DFT results

## AuF2, sheet
rSCAN results
density of states within about 0.4 eV of the Fermi level: 0.456 states/eV per atom

## trigonal GaScN<sub>2</sub> (P3m1), +4.5% (11-20) biaxial strain, out-of-plane dimension fixed
SCAN results
mean electron mass: 0.20 m_e

## trigonal Zn<sub>2</sub>SSe (P3m1)
GW (G0W0 from PBEsol) results
theoretical smallest direct gap: 2.608 eV

## L12 AgPt<sub>3</sub>
PBEsol results
volume: 15.3 Å³/atom
experimental value: volume = 14.83 Å³/atom (diffraction)

## LiNbO3-type TiZnO<sub>3</sub>, uniaxial strain ∥ [1-100]: +1%
PBE results
theoretical band gap: 2.87 eV
experimental value: unstrained TiZnO3 (R-3): band gap = 3.1 eV

## orthorhombic CuMgP (Pnma), +3% [100]/[001] shear strain
LDA results
energy relative to the unstrained cell: 2.507 meV/atom
shear stress: 1.887 GPa

## ZnHgSTe (P3m1)
PBE results
remark: without LO-TO splitting
top optical phonon: 270 cm-1

## HfAl (P-6m2)
PBE results
density of states within about 0.2 eV of the Fermi level: 1.121 states/eV per atom
mean Fermi velocity: 3.637 10⁵ m/s

## trigonal GeSi<sub>3</sub> (P3m1), -2.4% (0001) biaxial strain
Tersoff (force field) results
energy relative to the unstrained cell: 15.95 meV/atom
mean in-plane stress, positive in tension: -5.293 GPa

## cubic GaRuFe<sub>2</sub> (Fm-3m)
AM05 results
density of states within about 0.2 eV of the Fermi level: 1.060 states/eV per atom
mean Fermi velocity: 2.365 10⁵ m/s
spin polarisation near the Fermi level: -36.60 %
largest spin moment on one atom: 2.263 μB

## monoclinic CrF<sub>2</sub> (P2<sub>1</sub>/c)
CHGNet 0.3.0+D3(BJ) (machine-learned potential) results
volume: 13.0 Å³/atom
experimental value: volume = 12.96 Å³/atom (diffraction)

## tetragonal NiS (P4<sub>2</sub>/mmc)
PBEsol results
shear modulus (Hill average): 22.26 GPa
Young's modulus (Hill average): 62.92 GPa
elastic constant C11: 187.0 GPa
elastic constant C12: 42.72 GPa
elastic constant C13: 109.0 GPa
elastic constant C33: 253.9 GPa

## orthorhombic Sb<sub>2</sub>Fe<sub>2</sub>Ga<sub>2</sub>O<sub>9</sub> (Pbam)
r2SCAN results
largest spin moment on one atom: 4.140 μB

## orthorhombic WSnO<sub>5</sub> (Pmc2<sub>1</sub>)
PBE results
theoretical smallest direct gap: 2.647 eV

## Ba3In2O3Se3 (Imm2)
r2SCAN results
volume: 25.5 Å³/atom

## orthorhombic Al<sub>2</sub>CrN<sub>3</sub> (Pmmn)
MACE-MPA-0 (machine-learned potential) results
remark: not the ground state
volume: 8.5 Å³/atom

## anti-rutile Ti<sub>2</sub>N, uniaxial strain ∥ [100]: +1.5%
GFN1-xTB (tight binding) results
lowest optical phonon at the zone centre (negative if imaginary): 144.4 cm⁻¹

## tetragonal ZnSnO<sub>2</sub> (P4mm)
LDA (VWN) results
theoretical band gap: 1.43 eV

## trigonal SnHfS<sub>2</sub>Se<sub>2</sub> (P3m1)
GW (G0W0 from PBE) results
theoretical band gap: 1.39 eV

## trigonal CdMgSe<sub>2</sub> (P3m1)
PBEsol results
lattice constant a: 4.265 Å
lattice constant c: 20.72 Å
density: 4.497 g/cm³
mean distance to the nearest neighbour: 2.594 Å

## hexagonal Pt<sub>4</sub>MgLi (P-6)
PW91 results
density of states within about 0.2 eV of the Fermi level: 0.492 states/eV per atom

## orthorhombic CO<sub>2</sub> (C222<sub>1</sub>)
PBE results
density: 3.005 g/cm³
mean distance to the nearest neighbour: 1.391 Å
lattice constant a: 3.934 Å
lattice constant b: 7.219 Å
lattice constant c: 6.851 Å
mean distance from the C site to its 4 nearest neighbours: 1.399 Å
experimental value: CO2 (solid, Pa-3): density = 1.56 g/cm³ (solid)

## orthorhombic NiPtFe<sub>2</sub> (Cmmm), uniaxial strain ∥ [001]: -3%
PBE results
density of states within about 0.2 eV of the Fermi level: 0.637 states/eV per atom
mean Fermi velocity: 4.270 10⁵ m/s
spin polarisation near the Fermi level: -42.00 %
largest spin moment on one atom: 2.727 μB
energy relative to the unstrained cell: 13.03 meV/atom
uniaxial stress, positive in tension: -11.32 GPa

## InGaAsSb (Pmm2)
MACE-MPA-0 (machine-learned potential) results
remark: without LO-TO splitting
top optical phonon: 212 cm-1